With r2SCAN meta-GGA, we obtain for GaAl2PN4 (I-42m) a density of states within about 0.2 eV of the Fermi energy of 0.121 states/eV per atom. Experimentally, HfAu2Al (Fm-3m) has a = 6.55 Å (Cu2AlMn type, from two-phase alloy of this nominal composition, X-ray powder diffraction). Calculations on HfAu2Al (Fm-3m) with DFT (PBEsol) yield a density ρ of 14.29 g/cc, an average nearest-neighbor distance of 2.828 Å, a lattice constant a of 6.531 Å and a ⟨d_NN⟩ (Au site, 8-fold coordination) of 2.828 Å. Calculations on KLiTe (P4/nmm) with DFT (PBEsol) yield a min. optical phonon freq. at Γ (imag. as negative) of 68.46 cm^-1, a directionally averaged lattice thermal conductivity κ_L at 300 K of 2.202 W/(m·K), a 300 K lattice thermal conductivity (LTC) transverse to the c axis of 2.639 W/(m·K) and a mean κ_lat of the monoisotopic crystal at T = 300 K of 2.288 W/(m·K). Calculations on gamma titanium monoaluminide (1 + 1 superlattice) with AM05 yield a density of states within about 0.4 eV of the Fermi energy of 0.878 states/eV per atom, a Drude plasma energy ħω_p averaged over directions of 4.942 eV, a ħω_p,ab of 5.101 eV, a free-carrier plasma energy in the c direction of 4.607 eV, a direction-averaged ρλ of 8.602 10⁻¹⁶ Ω m² and a ρλ figure of merit for basal-plane transport of 8.043 10⁻¹⁶ Ω m². Calculations on ordered Ba0.75Sr0.25Cl2 (Pm-3m) with DFT (PBEsol) yield a birefringence (n_e − n_o) of 0.000. Calculations on MoSi2-type Ti2Pd (I4/mmm) with revPBE yield a density of states within about 0.2 eV of the Fermi energy of 0.682 states/eV per atom and a ⟨v_F⟩ of 3.912 10⁵ m/s. With MACE-MPA-0+D3(BJ) (machine-learned potential), we obtain for MgLi2O2 (P-3m1) an elastic stiffness constant C44 of 97.28 GPa, a ν (Hill average) of 0.208, a polycrystalline longitudinal elastic wave velocity v_l of 9.131 km s⁻¹, a transverse sound velocity v_t of the polycrystalline aggregate of 5.543 km s⁻¹ and an elastic-constant Debye temperature T_D of 892.5 K. Measurements on ZnO (P63mc) find a transverse speed of sound of 2.84 km/s (Voigt-Reuss-Hill average of measured elastic constants) and a Debye temperature of 415 K. Measurements on ZnO (hexagonal, point group 6mm, P63mc) find a longitudinal speed of sound of 6.4 km/s (single crystal, extensional mode). Measurements on ZnO (wurtzite, P63mc) find a Poisson's ratio of 0.357 (single crystal, 293 K, Hill average from single-crystal constants, ultrasonic pulse). With DFT (PBEsol), we obtain for rock-salt ZnO (Fm-3m) a ν (Hill average) of 0.335, a polycrystalline longitudinal elastic wave velocity v_l of 6.352 km s⁻¹, a transverse sound velocity v_t of the polycrystalline aggregate of 3.162 km s⁻¹ and an elastic-constant Debye temperature T_D of 494.3 K.